Simulation summary

TiNF (space group Pmmn) was studied in r2SCAN, averaged at 300 K, over all directions, where its direction-averaged hole mass equals 0.37 m_e. Ca8Zn7BeO16 (space group Cm) was studied in r2SCANh, where its enthalpy of formation equals -2.47 eV/atom. CoAlO3 (space group P21/m) was studied in r2SCAN+U+rVV10, where its G-modulus equals 82 GPa and its modulus of elasticity equals 214 GPa. Zn2Mo3O8 (space group P63mc) was studied in hybrid DFT (HSE06), where its computed band gap equals 2.92 eV. Measurements on Zn2Mo3O8 (P63mc) find a band gap of 1.55 eV (single crystal, photoelectrochemical photocurrent spectrum). Within r2SCAN+U, CoAl2O4 (space group Fd-3m) is found to have a computed smallest direct band-gap energy Eg,dir of 4.11 eV. In experiments on CoAl2O4 (Fd-3m), the band gap is 3.9 eV (powder, nanostructure, diffuse reflectance). The neutral silver vacancy in AgSbSe (space group Pnma) was studied in r2SCAN+rVV10, where its vacancy-induced change in total magnetic moment equals 0.00 μB. Within DFT (r2SCAN), SiO2 (space group I-42d) is found to have a bulk modulus of 26 GPa. Experimentally, SiO2 (rutile type, P42/mnm) has a bulk modulus of 313 GPa (single crystal, single-crystal XRD compression). Na2S2O7 (space group P-1) was studied in DFT (r2SCAN), where its mass density equals 2.64 g/cm^3, its ΔE vs. competing phases equals -89 meV per atom and its energy of cohesion equals 4.29 eV/atom. In experiments on Na2S2O7 (P-1), the density is 2.658 g/cm³. The (001) surface of ScVGe (space group I4/mmm) was studied in DFT-PBEsol, where its surface energy σ equals 1.06 J/m2. Sc5InN4 (space group R-3m) was studied in DFT (r2SCAN), where its mass density equals 4.83 g/cm^3, its ΔE vs. competing phases equals 2 meV per atom, its energy of cohesion equals 6.02 eV/atom and its total DOS at the Fermi energy equals 0.20 per eV per atom. Within hybrid DFT (HSE06), Ag2CdGeS4 (space group Pna21) is found to have a computed band gap of 2.04 eV. In the lab, it shows a band gap of 2.32 eV (orthorhombic, Pna2_1). Within DFT (r2SCAN), the (310) surface of Ca6Al7O16 (space group I-43d) is found to have a surface energy σ of 1.14 J/m2. ordered Nb3In0.5Al0.5 (space group Pm-3) was studied in DFT (r2SCAN), where its volume per atom equals 18.1 A^3/atom. Cu7Ag (space group Pmmm) was studied in BEEF-vdW, where its net magnetic moment μ equals 0.00 μ_B/atom. Within DFT (r2SCAN), the (110) surface of Ag3TaS4 (space group P-43m) is found to have a surface energy σ of 0.43 J/m2. Within DFT (r2SCAN), barium tetragermanate-type BaSi4O9 (space group P321) is found to have a mass density of 3.98 g/cm^3, a ΔE vs. competing phases of 30 meV per atom and an energy of cohesion of 6.39 eV/atom. Within r2SCAN+rVV10, double perovskite Ba2InNbO6 is found to have a bulk modulus of 162 GPa. ordered Mg0.8Cd0.2Te (space group I-4) was studied in DFT (r2SCAN), where its G-modulus equals 14 GPa and its modulus of elasticity equals 37 GPa. YbBr2 (space group Pbca) was studied in DD-RSH-CAM with spin-orbit coupling, where its computed excess of the smallest direct bandgap over the fundamental bandgap at the DD-RSH-CAM level equals 0.00 eV. The carbon interstitial in Zr2BN (space group Cmcm) was studied in DFT (r2SCAN), where its C binding energy (one added atom) equals 0.29 eV, its change in cell volume induced by one extra carbon atom equals 6.7 Å^3 and its change in total magnetization of the cell upon insertion of one C atom equals 0.00 μB. Mg(CH5N3)6(BH4)2 (space group R-3) was studied in r2SCAN+rVV10, where its volume per atom equals 8.2 A^3/atom. The (10-1) surface of Zr4Cu2In5 (space group P2/m) was studied in DFT (r2SCAN) (remark: on (10−1), next to In and Zr), where its r2SCAN dissociative adsorption energy of H2 (adjacent fragments) equals -0.78 eV. NaZr2(PO4)3 (space group R-3c) was studied in hybrid DFT (HSE06), where its computed smallest direct band-gap energy Eg,dir equals 6.20 eV and its bandgap calculated with spin–orbit coupling (SOC) equals 6.20 eV. Within DFT (r2SCAN), Cr2AlB2 MAB phase (041) is found to have a work function Φ of 4.72 eV. The neutral zinc vacancy in Ti2ZnN MAX phase was studied in DFT (r2SCAN), where its vacancy-induced change in total magnetic moment equals 0.00 μB. The neutral oxygen vacancy in tetragonal Sr3Ru2O7 was studied in DFT (r2SCAN), where its vacancy-induced change in total magnetic moment equals 0.22 μB. HfTi4N4 (space group I4/m) was studied in DFT (r2SCAN), where its mass density equals 7.18 g/cm^3, its ΔE vs. competing phases equals 47 meV per atom, its energy of cohesion equals 6.68 eV/atom and its total DOS at the Fermi energy equals 0.48 per eV per atom. Li5GaGe2O8 (space group P21) was studied in DFT (r2SCAN), where its G-modulus equals 43 GPa and its modulus of elasticity equals 110 GPa. Within r2SCAN+rVV10, wurtzite-stannite Cu2ZnGeS4 (110) is found to have a surface energy σ of 0.50 J/m2. CoPd3Si8 (100) (space group Pm-3m) (treated as non-magnetic) was studied in DFT (r2SCAN), where its work function Φ equals 4.55 eV. Within r2SCAN+rVV10, Ca2ZnP2 (130) (space group Cmc21) is found to have a surface energy σ of 0.95 J/m2. The neutral oxygen vacancy in BaMn2O3 (space group Immm) (O-rich limit) was studied in DFT (r2SCAN), where its formation energy E_f equals 5.04 eV.